First-principles data

Q: What does HSE06 give for Sr₂Pd₄Zn₅ (Fmmm)?
A: The density of states within about 0.4 eV of the Fermi level is 0.298 states/eV per atom.

Task: estimate the PBEsol+DMFT result for the MnPd₄Al₅(110) surface (P4/mmm) (8.5 Å film).
Answer: largest lasting moment of a d shell in the paramagnet 2.982 μB and largest instantaneous moment of a d shell 3.232 μB

Task: estimate the CAM-B3LYP result for a neutral Ga-on-P antisite (site 1 of 3) in In3Ga2P5 (Imm2) (30-atom cell) (remark: doubtful: the moment doesn't fit the electron count, so bands are partly filled on this k-mesh).
Answer: computed widest gap near the Fermi level 0.616 eV, computed gap between filled and empty levels 0.000 eV, net spin moment of the cell 1 μB and largest spin moment on one atom 0.126 μB

Q: What does MS-B86bl give for a neutral Ta vacancy (site 3 of 3) in Ta3Mo2Cr3N4 (P4mm) (48-atom cell) (remark: doubtful)?
A: The density of states within about 0.4 eV of the Fermi level is 0.367 states/eV per atom, the spin polarisation near the Fermi level is -5.90 %, the net spin moment of the cell is 7.646 μB and the largest spin moment on one atom is 2.315 μB.

Q: What does r2SCAN give for a sheet of WTe₂ (P6̄m2) (1 layer)?
A: The ionization energy is 4.84 eV.

Task: estimate the PBEsol result for Ni replacing Co (NiCo) in RuCo₂CuAl₄ (C2/m) (1 in 8).
Answer: substitution energy -0.04 eV

Q: What does AM05 give for Ba3La6Co2Cu (P-31m) (remark: doubtful: it includes the strain energy of another functional's geometry)?
A: The formation energy is 0.01 eV/atom.

Task: estimate the PBEsol result for rhombohedral UCdO₄.
Answer: computed widest gap near the Fermi level 1.981 eV and computed gap between filled and empty levels 1.981 eV

Task: estimate the HSEsol result for the GaAl₄N₅(100) surface (I4̄) (7.0 Å film).
Answer: computed band gap 1.59 eV

Q: What does B1WC give for FrCu₃S₂ (P3̄m1)?
A: The computed widest gap near the Fermi level is 2.725 eV and the computed gap between filled and empty levels is 2.725 eV.

Q: What does r2SCAN+rVV10 give for the neutral Si vacancy (VSi) in Tl₂MnSiSe₄ (I4̄2m) (32-atom cell, from the pure elements) (remark: not the ground state; doubtful: it includes the strain energy of another functional's geometry)?
A: The formation energy is 4.22 eV.

Q: What does BEEF-vdW give for Ti substituting for Bi in LaBiAl2O6 (Imm2) (1 in 4)?
A: The substitution energy is -2.61 eV.

Q: What does PBEsol give for the (100) surface of RuIrO4 (I41md) (9.5 Å film)?
A: The surface energy is 1.60 J/m2.

Q: What does optB88-vdW give for a sheet of LaH₂I (R3̄m) (1 layer) (remark: doubtful: it includes the strain energy of another functional's geometry)?
A: The formation energy is -1.10 eV/atom.

Task: estimate the HISS result for the (010) surface of GaAlS3 (Pnma) (7.1 Å film) (remark: doubtful: it includes the strain energy of another functional's geometry).
Answer: surface energy 0.45 J/m2

Q: What does PBEsol give for Bi replacing Nd (BiNd) in NdTlS₂ (R3̄m) (1 in 7) (remark: doubtful: the cells may be in different spin or electronic states, so their differences needn't come from the stated change)?
A: The substitution energy is 3.09 eV.

Task: estimate the BLYP result for a neutral Lu vacancy in Lu2Ge2O7 (C2/m) (33-atom cell).
Answer: net spin moment of the cell 3 μB and largest spin moment on one atom 0.490 μB

Task: estimate the HISS result for the Zr₂GaC(112̄0) surface (R3m) (6.6 Å film).
Answer: computed band gap 0.00 eV

Q: What does r2SCAN give for Mg₄Zn₃ (R3̄)?
A: The density of states within about 0.4 eV of the Fermi level is 0.294 states/eV per atom.

Q: What does BEEF-vdW give for YCuW₂O₈ (P1̄)?
A: The volume is 13.5 Å³/atom.
Experiment gives YCuW2O8 (P1) a volume of 12.59 Å³/atom (diffraction).

Q: What does r2SCAN give for the Co₃Si(110) surface (Cmcm) (14.2 Å film)?
A: The density of states within about 0.2 eV of the Fermi level is 0.538 states/eV per atom, the spin polarisation near the Fermi level is -31.50 % and the largest spin moment on one atom is 1.920 μB.

Q: What does HSEsol give for the RhAsTe(001) surface (P2₁3) (12.3 Å film)?
A: The computed smallest direct gap is 0.590 eV.

Task: estimate the LDA result for the NaCrSe₂(112̄0) surface (R3m) (5.6 Å film).
Answer: work function 4.26 eV

Task: estimate the BLYP result for PtCoO₂ delafossite.
Answer: density of states within about 0.4 eV of the Fermi level 0.255 states/eV per atom

Q: What does r2SCAN+rVV10 give for the neutral P vacancy (VP) (site 1 of 3) in Al₇P₃As₄ (R3m) (56-atom cell, from the pure elements) (remark: doubtful: it includes the strain energy of another functional's geometry)?
A: The formation energy is 4.47 eV.

Q: What does HSE06 give for Zn replacing Cd (ZnCd) in K₄CdCl₆ (R3̄c) (1 in 4) (remark: doubtful: it includes the strain energy of another functional's geometry)?
A: The substitution energy is 0.05 eV.

Task: estimate the r2SCAN+rVV10 result for the NiAgCu₃(112̄0) surface (R3m) (6.5 Å film).
Answer: density of states within about 0.2 eV of the Fermi level 0.463 states/eV per atom, spin polarisation near the Fermi level -31.72 % and largest spin moment on one atom 0.919 μB

Task: estimate the r2SCAN+D3(BJ) result for Si substituting for P in hexagonal BiPO4 (P3121) (1 in 6).
Answer: substitution energy 1.48 eV

Q: What does HSE06 give for the neutral Cr vacancy (Vac(Cr)) in V₂Cr₂GaSe₈ (Imm2) (26-atom cell)?
A: The density of states within about 0.4 eV of the Fermi level is 0.129 states/eV per atom, the spin polarisation near the Fermi level is 81.02 %, the net spin moment of the cell is 12 μB and the largest spin moment on one atom is 3.133 μB.

Task: estimate the r2SCAN+rVV10+SOC result for Zn replacing Al (ZnAl) (8-fold site) in RuRh₂Al₃ (P4/mmm) (1 in 12).
Answer: substitution energy 1.34 eV

Q: What does PBEsol give for ScMnRuSi₂ (I4̄m2)?
A: The transverse speed of sound in a polycrystal is 3.512 km/s and the elastic Debye temperature is 474.8 K.

Task: estimate the revTPSS result for the (10-10) surface of Be3ZnCd2Se3Te3 (P31m) (6.1 Å film).
Answer: ionization energy 5.67 eV